Simulation summary

* ordered AlAs0.5P0.5 [P-4m2], neutral Al antisite on the As site (Al_As), 32-atom cell: PBEsol+D3(BJ) (remark: doubtful: the moment doesn't fit the electron count, so bands are partly filled on this k-mesh) total magnetic moment per cell 1.683 Bohr magnetons, maximum local spin moment 0.136 Bohr magnetons
* TeSe5 [P1], neutral interstitial Se (Se_i), 30-atom cell: PBE largest atomic shift in the host crystal 2.029 Å
* Re2Nb2TaSc [Imm2]: RPBE density of states N(E) averaged over approximately E_F ± 0.4 eV 0.542 states/eV per atom
* MoCoNiCu [I-4m2]: PET-OMat-S (machine-learned potential) (remark: without LO-TO splitting) ω_max(Γ) 259 cm-1
* manganese bismuth(10-10) [P63/mmc], 3.7 Å film: PBEsol mean nearest-neighbour (NN) spacing 2.751 Å, film thickness t from the outermost nuclear positions 2.135 Å, closest atom–atom distance 2.751 Å
* GaAl3Ag4O4Se4 [R3m]: PBE+D3(BJ) (remark: doubtful: the cell and its end members may not have kept one structure) mixing energy relative to AgAlOSe and AgGaOSe in the R3m structure 3.251 meV/atom
* InAl3P2Sb2 [Fmm2]: LDA (remark: doubtful: it includes the strain energy of another functional's geometry) mixing energy relative to In2PSb and Al2PSb in the P-4m2 structure -0.122 meV/atom
* Fe2VTi(110) [P4/mmm], 6.1 Å film: PBEsol density of states N(E) averaged over approximately E_F ± 0.2 eV 0.964 states/eV per atom, spin polarisation near the Fermi level -8.28 %, maximum local spin moment 0.209 Bohr magnetons
* spinel cadmium indate, neutral H interstitial defect (H_i), 28-atom cell: PBE largest atomic shift in the host crystal 0.424 Å
* molybdenum [Im-3m]: r2SCAN density of states N(E) averaged over approximately E_F ± 0.4 eV 0.610 states/eV per atom
* Zr3Se4Te2 [P3m1], neutral F interstitial defect (F_i), 36-atom cell: rVV10 largest atomic shift in the host crystal 0.473 Å
* Cd3SrF8 [Pm-3m]: PBEsol (remark: doubtful) hole eff. mass (directional harmonic avg.) 2.438 mₑ
* NiPtFe2 [Pmmm]: PBEsol bulk modulus B_0 224 GPa
* Ru5CoLu2B4 [Cmmm]: PBEsol density of states N(E) averaged over approximately E_F ± 0.4 eV 0.643 states/eV per atom, mixing energy relative to LuCo3B2 and LuRu3B2 in the P6/mmm structure 14.86 meV/atom
* Al2AsBi(11-20) [P3m1], 6.4 Å film: PBEsol mean nearest-neighbour (NN) spacing 2.521 Å, film thickness t from the outermost nuclear positions 5.074 Å, closest atom–atom distance 2.432 Å
* HfSnO4 [P21/m]: r2SCANh calculated band gap 4.5 eV
* VTi2HfO8 [Pm], neutral O-site vacancy (v_O) (site 8 of 8), 24-atom cell: r2SCAN average nearest-neighbor outward relaxation at the defect site -0.039 Å, largest atomic shift in the host crystal 0.249 Å
* AgNaO(110) [F-43m], 4.0 Å film: PBE γ_surf 0.3 J/m^2
* SiGe [Pmma]: HSE06@PBE calculated E_g (direct) 1.180 eV
* NbTi2N3 [I4/mmm]: PBE (remark: doubtful: it includes the strain energy of another functional's geometry) enthalpy of formation -1.5 eV/atom
* MgScB4 [Pmmm], neutral Sc-on-Mg antisite, 24-atom cell: PBEsol average nearest-neighbor outward relaxation at the defect site -0.018 Å, largest atomic shift in the host crystal 0.031 Å
* AlGaInP3(010) [Cm], 7.9 Å film: PBEsol ionization energy 5.5 eV
* gallium(II) sulfide [R-3m]: PBE+D3(BJ) lattice parameter a 3.617 Å, c lattice constant 23.08 Å, density 3.879 g/cm3, mean nearest-neighbour (NN) spacing 2.358 Å, mean interlayer d-spacing 7.693 Å; vs expt.: a = 3.605, c = 23.45 Å (3-layer polytype, powder X-ray diffraction); GaS (hexagonal (lamellar), P63/mmc): density 3.86 g/cm³
* calcium hexaboride [Pm-3m], Na substituting for Ca (Na_Ca), 1 in 4: r2SCAN calculated E_LUMO − E_HOMO 0.000 eV
* Mo2W(010) [Cmmm], 13.3 Å film: PET-OMAD-S (machine-learned potential) γ_surf 3.3 J/m^2
* Li2ReCl6, neutral Li vacancy in a sheet, 36-atom cell: PBE vertical height h between the lowest and highest atoms 2.741 Å, average nearest-neighbor outward relaxation at the defect site 0.051 Å, largest atomic shift in the host crystal 0.062 Å
* magnesium metagermanate [C2/m]: HSE06 calculated band gap 4.5 eV; vs expt.: MgGeO3 (Pbca): optical gap 5.68 eV (polycrystal, 295 K, diffuse reflectance)
* ordered Sn0.5Ge0.5(001) [Pmma], 6.2 Å film, hydrogen-capped: r2SCAN+SOC EA 4.1 eV
* Pd2In3 [P-3m1], (0001) surface, 11.3 Å film: PBE γ_surf 0.9 J/m^2
* AlSc2N3(001) [I4/mmm], 19.6 Å film: LDA (remark: doubtful: it includes the strain energy of another functional's geometry) γ_surf 1.3 J/m^2
* YInN2 [P4/mmm]: LDA (remark: doubtful: it includes the strain energy of another functional's geometry) enthalpy of formation -1.1 eV/atom
* silver, slab model of the (0001) surface, about 14 Å thick, with Rh for the outermost Ag: PBE (remark: doubtful) maximum local spin moment 0.662 Bohr magnetons